Crystal, Space group, System, Theory, Remark, Result, expt.
SnAgFrCl2F4, C2, -0.8% equibiaxial strain in (001), r2SCAN, -, "energy relative to the unstrained cell 0.325 meV/atom; mean in-plane stress, positive in tension -0.262 GPa", -
C14H8O2, P21/c, under an applied pressure of 1.5 GPa, r2SCAN, -, mean electron effective mass 2.48 electron masses, -
VNO5, P4/nmm, -, SevenNet-0+D3(BJ) (machine-learned potential), -, shear modulus (Hill average) 47.72 GPa; Young's modulus (Hill average) 119.9 GPa; elastic constant C11 327.1 GPa; elastic constant C12 112.6 GPa; elastic constant C13 22.02 GPa; elastic constant C33 55.30 GPa, -
wurtzite HgTe, P63mc, -, SOGGA, -, shear modulus (Hill average) 13.69 GPa; Young's modulus (Hill average) 37.14 GPa; elastic constant C11 62.58 GPa; elastic constant C12 37.44 GPa; elastic constant C13 28.71 GPa; elastic constant C33 74.43 GPa, "HgTe (F-43m): shear modulus = 14.7 GPa, Young's modulus = 39.4 GPa (290 K, Hill average from single-crystal stiffnesses)"
AsAl3N3Sb, Cm, in the InAl3N3Sb lattice, r2SCAN, -, calculated band gap 0.00 eV, -
Mo3TiSi2C6, P3m1, -, r2SCAN+rVV10, "doubtful: the average over energy may be far from the value at the Fermi level itself, and can even change the other way", density of states within about 0.4 eV of the Fermi level 0.417 states/eV per atom, -
BiInTe, Pnma, -, PBEsol, -, formation energy -0.19 eV per atom, -
ZnSr2O3, P-3m1, -, SevenNet-l3i5 (machine-learned potential), doubtful: the cell is unstable against strain in DFT, elastic constant C11 87.26 GPa; elastic constant C12 115.8 GPa; elastic constant C13 55.93 GPa; elastic constant C33 168.6 GPa; elastic constant C44 32.91 GPa, -
Cs4RbKSb2, P-62m, -, PBEsol, -, formation energy -0.41 eV per atom, -
layered perovskite MoSr2O4, -, -, PBEsol+DMFT, -, largest lasting moment of a d shell in the paramagnet 0.862 μB; largest instantaneous moment of a d shell 1.851 μB; mass enhancement of the quasiparticles 2.026, -
Cu3Mo4, Fmmm, +2.4% uniaxial deformation along [001], r2SCAN, -, "density of states within about 0.2 eV of the Fermi level 0.627 states/eV per atom; energy relative to the unstrained cell 3.563 meV/atom; uniaxial stress, positive in tension 3.355 GPa", -
AgAuCl4, C2/m, "+4.5% uniaxial strain along [001], other dimensions held", GW (G0W0 from PBE), -, calculated band gap 2.80 eV, -
beta-PbO, Pbcm, "+1.6% uniaxial strain along [001], other dimensions held", rev-vdW-DF2, -, "energy relative to the unstrained cell 1.222 meV/atom; uniaxial stress, positive in tension 1.532 GPa", -
ordered Hf0.5Ti0.5TaO4, P2/m, under an applied pressure of 7.5 GPa, r2SCAN, -, net magnetic moment 0.16 μB per atom, -
ordered KInI0.5Br2.5, P1, -, BLYP, doubtful: it includes the strain energy of another functional's geometry, formation energy -1.20 eV per atom, -
PdPt2IrSi4, Pm, -2.4% uniaxial deformation along [001], PBEsol, -, longest distance from Ir to its first shell of neighbours 2.885 Å; mean transverse strain 0.844 %, -
Ni3Pd3Pt2, Pmmm, -, r2SCAN, -, density of states within about 0.2 eV of the Fermi level 0.962 states/eV per atom; spin polarisation near the Fermi level -58.91 %; largest spin moment on one atom 1.036 μB, -
LaOH, F-43m, -, HSEsol, -, mean electron effective mass 0.73 electron masses, -
Ni2Mg2Si3, C2/m, under an applied pressure of 4 GPa, MACE-MPA-0 (machine-learned potential), -, volume 13.7 Å³ per atom, -
Al4In2P5Sb, P3m1, +1% equibiaxial strain in (10-10), N12-SX, -, calculated band gap 0.92 eV, -
AgH2OCl, Pmma, +1% biaxial strain in the (001) plane, r2SCAN, -, "median energy of the optical transitions 9.241 eV; energy relative to the unstrained cell 0.143 meV/atom; mean in-plane stress, positive in tension 0.274 GPa", -
TaMoCo4Al2, P4/mmm, -, PBEsol, -, density of states within about 0.2 eV of the Fermi level 0.772 states/eV per atom; spin polarisation near the Fermi level -20.08 %; largest spin moment on one atom 1.005 μB, -
HfScIr2, Fm-3m, -, PBEsol, doubtful: the cell is unstable against strain in DFT, elastic constant C11 148.9 GPa; elastic constant C12 225.3 GPa; elastic constant C44 84.49 GPa, -
Sc2V2SiGe, I4mm, -, PET-OMat-S (machine-learned potential), -, formation energy -0.61 eV per atom, -
CoIrZrMg, P-43m, -, r2SCAN, -, density 9.520 g/cm³; mean distance to the nearest neighbour 2.719 Å; lattice constant a 6.348 Å, -
stannite SnZnAg2S4, -, -, HSE06, -, onset of strong absorption (10 per μm) 2.588 eV; reflectance at 589 nm 20.68 %; refractive index at 589 nm 2.650; extinction coefficient at 589 nm 0.203; refractive index at 193 nm 2.375; extinction coefficient at 193 nm 1.306, -
ordered In0.75Ga0.25Te0.75Se0.25, Cm, +1.5% uniaxial deformation along [010], r2SCAN, -, "density of states within about 0.2 eV of the Fermi level 0.394 states/eV per atom; energy relative to the unstrained cell 0.832 meV/atom; uniaxial stress, positive in tension 0.665 GPa", -
Pd2IrGe4, P-1, -, r2SCAN+rVV10, doubtful: it includes the strain energy of another functional's geometry, formation energy -0.30 eV per atom, -
NbY3O7, Cmcm, -, evGW0@r2SCAN, -, calculated smallest direct gap 5.041 eV, -
GaSc3In2N6, Pm, -, HSE12s, -, calculated band gap 2.53 eV, -
YGeTaO6, P-31m, -, SevenNet-l3i5 (machine-learned potential), -, formation energy -2.66 eV per atom, -
MgMnTeO6, P312, -, PBEsol, not the ground state, hole mass (harmonic mean over directions) 2.996 m_e; shear modulus (Hill average) 71.31 GPa; Young's modulus (Hill average) 181.0 GPa; elastic constant C11 301.2 GPa; elastic constant C12 117.8 GPa; elastic constant C13 65.67 GPa, -